DFT results

At the r2SCAN+rVV10 level, a C2Hf3N(100) slab (C2/m) (6.8 Å thin film) shows a computed band-gap energy of 0.00 eV.
At the PBE+D3(BJ) level, an atomically thin sheet of GeSSe (P3m1) (4-layer) shows a computed band-gap energy of 0.00 eV.
As measured, OSn (P4/nmm) has an optical gap of 4.2 eV (nanostructure, 1 layer, electron energy-loss onset). According to PBE+D3(BJ), an atomically thin sheet of tetragonal OSn (4-layer) has a computed band-gap energy of 0.29 eV.
At the GGA-PBEsol level, a (11-20) film of CdSiP2 (about 8 Å thick (on the ordered crystal's own axes)) shows a computed band-gap energy of 0.50 eV.
Measurements on bulk O2Ti (rutile, P42/mnm) find a band gap of 3.0 eV (bulk). At the HSE03 level, the (110) surface plane of rutile (O2Ti) (9.7 Å thin film) shows a computed band-gap energy of 2.64 eV.
Experimentally, bulk BP (F-43m) has a band gap of 2.0 eV (298 K). According to HSE, the (10-10) surface of wurtzite BP (P63mc) (11.0 Å film) has a computed band-gap energy of 1.29 eV.
At the HSE06@PBE level, an ordered Hf0.5Zr0.5O2(010) slab (P21/m) (3.6 Å thin film) shows a computed band-gap energy of 5.46 eV.
Experimentally, MgTe (zincblende, F-43m) has a band gap of 3.4 eV (direct, low temperature). According to HSE06@PBE, MgTe (P63mc) has a computed band-gap energy of 3.26 eV.
According to HSE06@PBE, a KNaSe(100) slab (Pnma) (8.1 Å thin film) has a computed band-gap energy of 2.47 eV.
At the DFT-LDA level, NiPtSi2 (P4mm) shows a computed band-gap energy of 0.00 eV.
Measurements on ZrO2 (P21/c) find a band gap of 5.5 eV. At the GGA-PBE level, monoclinic ZrO2 (P21/c) shows a computed band-gap energy of 3.68 eV.
At the GGA-PBEsol level, a H3Li2Na(10-10) slab (P-3m1) (7.9 Å thin film) shows a computed band-gap energy of 2.10 eV.
According to LDA (VWN), TiNbCN (I-4m2) has a computed band-gap energy of 0.00 eV.
Experiment gives bulk CuGa0.5Al0.5O2 (alloy, R-3m) a band gap of 2.84 eV (optical absorption). According to GGA-PBEsol, an ordered CuGa0.5Al0.5O2(10-10) slab (P-3m1) (7.6 Å thin film) has a computed band-gap energy of 0.92 eV.
According to GGA-PBEsol, an ordered In0.6Ga0.2Al0.2P(010) slab (Imm2) (4.0 Å thin film) has a computed band-gap energy of 1.59 eV.
At the GGA-PBEsol level, an atomically thin sheet of ordered TiSnTe1.5S0.5Se2 shows a computed band-gap energy of 0.00 eV.
At the GGA-PBEsol level, an Al2AsGaLa2(010) slab (Imm2) (4.3 Å thin film) shows a computed band-gap energy of 0.00 eV.
According to PBEsol+D3(BJ), an atomically thin sheet of BiInSb4Te9 (Cm) (1 layer thick) has a computed band-gap energy of 0.45 eV.
According to GLLB-SC, an atomically thin sheet of ordered Sn0.5Ge0.5Se (P21/m) (4-layer) has a computed band-gap energy of 1.21 eV.
According to GGA-PBEsol, ordered Hf0.5Zr0.5SiSe0.25S0.75 (I4mm) has a computed band-gap energy of 0.00 eV.
At the GGA-PBE level, YHfTi2 (Pmm2) shows a computed band-gap energy of 0.00 eV.
According to HSE, a sheet of W2Se3S (Cm) (1 layer) has a computed band-gap energy of 2.24 eV.
At the revTPSS level, NiPd3Pt2Si3 (Pm) shows a computed band-gap energy of 0.00 eV.
According to HSE06@PBE, I3Y (R-3) has a computed band-gap energy of 3.76 eV.
As measured, bulk BrTl (Pm-3m) has a band gap of 2.68 eV. At the HSE06@PBE level, a rock-salt BrTl(110) slab (18.6 Å thin film) shows a computed band-gap energy of 2.86 eV.
According to GGA-PBEsol, the (010) surface of In3GaN4 (Cm) (6.9 Å film) has a computed band-gap energy of 0.69 eV.
According to GGA-PBE, CdClHO (P63mc) has a computed band-gap energy of 2.53 eV.
At the GGA-PBE level, the (010) surface of TiGeO4 (Cmmm) (9.6 Å film) shows a computed band-gap energy of 0.79 eV.
At the HSE06@PBE level, In4Se3S (Pm) shows a computed band-gap energy of 1.15 eV.
At the HSE06@PBE level, ordered Sn0.5Ge0.5O2 (Cmmm) shows a computed band-gap energy of 2.34 eV.
At the r2SCAN+D3(BJ) level, Br3ClTi (C2) shows a computed band-gap energy of 1.90 eV.
According to HSE06@PBE, AlInO3 (R3c) has a computed band-gap energy of 4.32 eV.